compound & symmetry & case & functional & volume [Å³/atom] & experiment \\
\hline
Ti₂N₂O & Cmc2₁, orthorhombic & -4.5% uniaxial deformation along [100] & vdW-DF & 16.8 & - \\
ordered Sc₀.₅Al₀.₅N & P3m1, trigonal & - & LDA & 12.0 & - \\
NaScSe₂O₆ & Pnma, orthorhombic & - & PET-MAD-S 1.6 (machine-learned potential) & 14.3 & volume = 14.24 Å³/atom (298 K, diffraction) \\
Ba₃Zr₂S₄Te₃ & I4mm, tetragonal & P = 6 GPa & PET-OMAD-S (machine-learned potential) & 27.5 & - \\
In₄Sb₃I₃ & P2/m, monoclinic & (001) in-plane biaxial strain of -1.5% & WC & 32.6 & - \\
Au₂AgIn₃Sn₆ & Cm, monoclinic & - & PBEsol & 23.9 & - \\
HfTiMo2Si4 & Pmm2 & - & r2SCAN & 15.6 & - \\
hexagonal BaZrSe₃ & P6₃/mmc, hexagonal & - & SevenNet-0 (machine-learned potential) & 29.2 & - \\
Ti4CN3 & Cmmm & +1% biaxial strain in the (001) plane & r2SCAN & 9.8 & - \\
α-Ti₃C₂Si & - & - & PET-OMat-S (machine-learned potential) & 12.1 & volume = 12.06 Å³/atom (diffraction) \\
half-Heusler LuNiSb & F-43m & - & r2SCAN & 20.2 & volume = 20.04 Å³/atom (diffraction) \\
fcc Ti & - & - & SevenNet-l3i5 (machine-learned potential) & 17.3 & Ti (P63/mmc): volume = 17.66 Å³/atom (diffraction) \\
Y2ScGaAlN5 & Cm & +1.5% uniaxial strain along [100] & PBEsol & 11.8 & - \\
YInAl2N4 & Pmmm & at 7.5 GPa & PBEsol & 10.9 & - \\
hexagonal YAlO₃ & P6₃/mmc, hexagonal & -2.4% uniaxial deformation along [11̄00] & PBEsol & 11.6 & unstrained YAlO3 (P63/mmc): volume = 12.34 Å³/atom (diffraction) \\
ordered Ga₀.₅Al₀.₅P & Pmc2₁, orthorhombic & +1.2% uniaxial deformation along [001] & SevenNet-l3i5 (machine-learned potential) & 21.0 & - \\
Cd₅Be₃Te₈ & Cm, monoclinic & - & PBE & 30.6 & - \\
TaMo₃ & Pm3̄n, cubic & - & TPSS & 16.5 & - \\
YInN₂ & Cm, monoclinic & - & PET-MAD-S 1.6+D3(BJ) (machine-learned potential) & 13.4 & - \\
CdPtH₆ & R3̄, rhombohedral & - & LDA & 8.6 & - \\
CdHgTe2 & P3m1 & +0.5% uniaxial strain along [11-20] & PBEsol & 34.4 & - \\
BaZrTi₂O₇ & Imma, orthorhombic & - & LDA & 11.8 & - \\
Mn₃Sn & P6₃/mmc, hexagonal & (0001) in-plane biaxial strain of +0.5% & MACE-MPA-0 (machine-learned potential) & 14.0 & - \\
GaAl₂P₂Sb & P3m1, trigonal & - & PBE & 23.9 & - \\